DFT results

Within DFT-HSE06, Co6Fe3Al2In (Immm) (-0.75% uniaxial strain along [100]) is found to have a computed energy band gap of 0.00 eV. Ru5MoSi4 (P4/mmm, No. 123) was studied in DFT-r2SCAN, where its ρ equals 9.273 g cm⁻³, its mean nearest-neighbor separation equals 2.501 Å, its unit-cell edge length a equals 2.885 Å, its lattice parameter c equals 15.36 Å and its mean bond length between the Mo site and its 14 nearest neighbours equals 2.868 Å. Within DFT-r2SCAN, SnGeTe2 (P4/mmm, No. 123) is found to have an elastic stiffness constant C44 of 22.63 GPa, a Poisson's ratio (Voigt–Reuss–Hill average) of 0.202, an aggregate compressional wave velocity VP of 3.875 km/s, a polycrystalline shear wave velocity of 2.369 km/s and a Debye temperature from elastic constants of 252.0 K. Within DFT-r2SCAN, Mn4Ta2GeSi (P4/mmm, No. 123) (remark: doubtful: it relaxed to a cell whose proportions differ from the given one's by over 8%) is found to have a polycrystalline shear wave velocity of 2.602 km/s and a Debye temperature from elastic constants of 349.6 K. orthorhombic SiSe2 (+3% (001) biaxial strain) was studied in r2SCAN+D3(BJ), where its volume equals 29.6 A^3/atom. In the lab, unstrained SiSe2 (Ibam) shows a volume of 28.25 Å³/atom (diffraction). AlAgBa2 (R3m, No. 160) was studied in DFT-PBEsol, where its formation energy per atom equals -0.19 eV atom⁻¹. Hg3MgS2Se2 (R3m, No. 160) (using the MgCd3S2Se2 cell parameters) was studied in DFT-PBEsol, where its computed energy band gap equals 0.00 eV. Within DFT-r2SCAN, Pt4Co (I4/mmm, No. 139) (ferromagnetic order) (remark: doubtful: it includes the strain energy of another functional's geometry) is found to have a formation energy per atom of -0.08 eV atom⁻¹. Within DFT (LDA), demicheleite-(Br) (BiSBr) (Pnma, No. 62) (+3.6% (010) biaxial strain) is found to have a conduction-band effective mass of 0.37 m_0. Within PBEsol+D3(BJ), GaAl2Sb3 (P3m1) (P3m1 order with 17% unlike pairs) (remark: doubtful: it includes the strain energy of another functional's geometry) is found to have an energy relative to the P63mc ordering of -1.170 meV per atom. Within DFT-r2SCAN, In2Au3Pd3 (Pmmm, No. 47) is found to have a volume of 17.1 A^3/atom. Within TM, Co5Y2P2 (P4/mmm, No. 123) is found to have a net magnetic moment μ of 0.12 μ_B/atom. Within rSCAN, MgZnO2 (P3m1) (-1.5% uniaxial strain along [11-20]) (remark: doubtful) is found to have an orientationally averaged effective hole mass (harmonic average) of 0.878 m_0. La2Pt4GaAl3 (P-4m2) was studied in mBEEF, where its formation energy per atom equals -1.23 eV atom⁻¹. RbKNaSb (P63mc) was studied in DFT-HSE06, where its volume equals 39.8 A^3/atom. Pd7Ge (Fm-3m) was studied in optB88-vdW (remark: doubtful: it includes the strain energy of another functional's geometry), where its formation energy per atom equals -0.18 eV atom⁻¹. Within PET-MAD-S 1.6 (machine-learned potential), Cu5Hg (P-62m, No. 189) is found to have an elastic stiffness constant C44 of 44.10 GPa, a Poisson's ratio (Voigt–Reuss–Hill average) of 0.349, an aggregate compressional wave velocity VP of 3.941 km/s, a polycrystalline shear wave velocity of 1.900 km/s and a Debye temperature from elastic constants of 269.6 K. Tl4Ag4S6TeSe (P1, No. 1) (uniaxial [001] strain of +1.2%) was studied in DFT-PBEsol, where its total energy per atom referenced to zero strain equals 0.468 meV per atom and its uniaxial tensile stress (negative in compression) equals 0.490 GPa. Within TASK, HfMnSb2 (P-3m1, No. 164) is found to have a net magnetic moment μ of 1.13 μ_B/atom. Al4Ru5Ti3 (Pmm2, No. 25) was studied in BEEF-vdW, where its electronic DOS in a window of about ±0.4 eV centered on the Fermi energy equals 0.498 states/eV per atom. Within DFT-PBEsol, ilmenite-type TiNiO3 (uniaxial [0001] strain of +2%) is found to have a highest spin magnetic moment among all atomic sites of 1.492 μB, a total energy per atom referenced to zero strain of 2.354 meV per atom and a uniaxial tensile stress (negative in compression) of 4.061 GPa. Experimentally, unstrained TiNiO3 (ilmenite, R-3) has an ordered moment of 2.25 μB (for Ni). Within DFT-r2SCAN, Ti6MnCo (I4/mmm) (at 3 GPa) is found to have a unit-cell edge length a of 4.188 Å, a lattice parameter c of 13.43 Å, a ρ of 5.656 g cm⁻³, a mean nearest-neighbor separation of 2.613 Å, a shortest bond length from Mn to its first coordination sphere of 2.551 Å and a maximum distance from Mn to its first-shell neighbors of 2.551 Å. Bi3Mg4Rb (P4/mmm, No. 123) was studied in r2SCAN+D4 (remark: without LO-TO splitting), where its highest-frequency Γ mode without LO–TO splitting equals 263 cm^-1. Al4Nb (I4/m, No. 87) was studied in PET-MAD-S 1.6 (machine-learned potential), where its lowest Γ-point phonon frequency excluding acoustic modes (imaginary reported as negative) equals 188.5 cm^-1.